First-principles data

Formula & Symmetry & Case & measured & Functional & Remark & Result \\
\hline
MoF$_4$ (molybdenum tetrafluoride) & Im-3m, no. 229 & - & - & r2SCAN+U & - & ΔH$_f$ -2.55 eV per atom \\
FeCuAc$_2$O$_6$ & R-3, no. 148 & - & - & r2SCAN+U & - & calculated E$_g$^dir 1.03 eV \\
NbS3-I & P-1 & - & - & HSEsol & - & cell volume per atom 19.2 Å^3/atom \\
C15 CaAl2 & Fd-3m & - & Young's modulus 85.5 GPa (nanoindentation) & r2SCAN meta-GGA & - & shear modulus μ 45.4 GPa; modulus of elasticity 109 GPa \\
LiCo3O4 & Pmn21 & - & - & r2SCAN meta-GGA & - & cell volume per atom 11.0 Å^3/atom \\
IrSnCs$_2$O$_6$ & P-3m1, no. 164 & - & - & r2SCAN meta-GGA & - & cell volume per atom 19.7 Å^3/atom \\
FeBrF & C2/m, no. 12 & - & - & r2SCAN+rVV10 & - & magnetic moment per atom 0.00 Bohr magnetons per atom \\
Rb2Hg2PdCl8 & C2/m & - & - & DFT (PBE) & - & magnetic moment per atom 0.00 Bohr magnetons per atom \\
CsHgBr2Cl & P4/mbm & - & - & r2SCAN+rVV10 & - & ΔH$_f$ -1.28 eV per atom \\
Cs2HfCl6 & Fm-3m & - & - & DFT (PBE) & - & magnetic moment per atom 0.00 Bohr magnetons per atom \\
WTi$_7$ & P-1, no. 2 & - & - & r2SCAN meta-GGA & - & crystal density 6.27 g/cm^3; formation energy ΔE$_{cp}$ relative to the most competing phases 72 meV/atom; cohesive energy 5.04 eV per atom; DOS(E$_F$) 1.09 per eV per atom \\
Rh$_4$Mn$_3$Lu & Im-3m, no. 229 & - & - & r2SCAN meta-GGA & - & ΔH$_f$ -0.56 eV per atom \\
CoNiTlSe$_2$ & I-4m2, no. 119 & - & - & a learned potential, harmonic, on a structure that the potential relaxed and DFT didn't & - & lowest Γ-point optical phonon frequency from a machine-learned potential (negative if imaginary) 49 cm^-1; MLIP highest zone-center phonon frequency without the non-analytical correction 240 cm^-1; lowest phonon frequency at cell-doubling wavevectors from a machine-learning potential (negative if imaginary) 31 cm^-1; largest imaginary phonon frequency from a machine-learning potential (given as negative, 0 if none) 0 cm^-1; maximum phonon frequency (machine-learning potential) 246 cm^-1; MLIP-predicted mean phonon wavenumber 133 cm^-1 \\
PtUGe & Pnma, no. 62 & - & - & DFT (PBE) & - & maximum magnetic moment on an individual atom 1.99 μ_B; net magnetization 0.00 T; magnitude of the spin polarisation of the Fermi-level density of states 0.0 %; energy advantage of parallel spin alignment over the best alternative arrangement -11 meV per magnetic atom \\
Al$_3$Sc$_2$Si$_2$ & C2/m, no. 12 & - & - & DFT (PBE) & - & crystal density 3.15 g/cm^3; cohesive energy 4.47 eV per atom; DOS(E$_F$) 0.31 per eV per atom \\
ordered Na$_{3.5}$Li$_{0.5}$GeO$_4$ & P-1, no. 2 & - & - & r2SCAN meta-GGA & - & cell volume per atom 12.9 Å^3/atom \\
In$_2$Pd$_3$Tm & P-3m1, no. 164 & - & - & DFT (PBE) & - & ΔH$_f$ -0.73 eV per atom \\
Fe$_4$NiZnO$_8$ & R3m, no. 160 & double counting: following, kelvin: 600 & Ni0.5Zn0.5Fe2O4 (alloy, Fd-3m): optical gap 1.98 eV (ceramic, direct, sintered at 900 C) & PBEsol+DMFT at 600 K, paramagnetic & - & paramagnetic DMFT band gap 4.4 eV; largest persistent on-site moment along one axis in the paramagnetic DMFT solution 4.7 μ_B; largest DMFT instantaneous local moment m$_{inst}$ along the spin quantisation axis 4.75 μ_B \\
Co$_2$HfGe$_2$ & I4/mmm, no. 139 & - & - & DFT (PBE) & - & shear modulus μ 73 GPa; modulus of elasticity 192 GPa \\
OsFeMn$_4$ & Cmmm, no. 65 & - & - & r2SCAN meta-GGA & the magnetic order is undecided & maximum magnetic moment on an individual atom 3.60 μ_B; net magnetization 0.00 T; magnitude of the spin polarisation of the Fermi-level density of states 0.0 % \\
CuCaSr & Cmcm, no. 63 & - & - & r2SCAN meta-GGA & - & ΔH$_f$ -0.06 eV per atom \\
Cs2CaYbCl6 & Fm-3m & - & - & r2SCAN+rVV10 & - & ΔH$_f$ -2.65 eV per atom \\
V4C2N & P4122 & - & - & r2SCAN meta-GGA & - & crystal density 5.82 g/cm^3; formation energy ΔE$_{cp}$ relative to the most competing phases 42 meV/atom; cohesive energy 6.34 eV per atom; DOS(E$_F$) 0.65 per eV per atom \\
GaOsNp & Imma, no. 74 & - & - & DFT (PBE) & - & ΔH$_f$ -0.09 eV per atom \\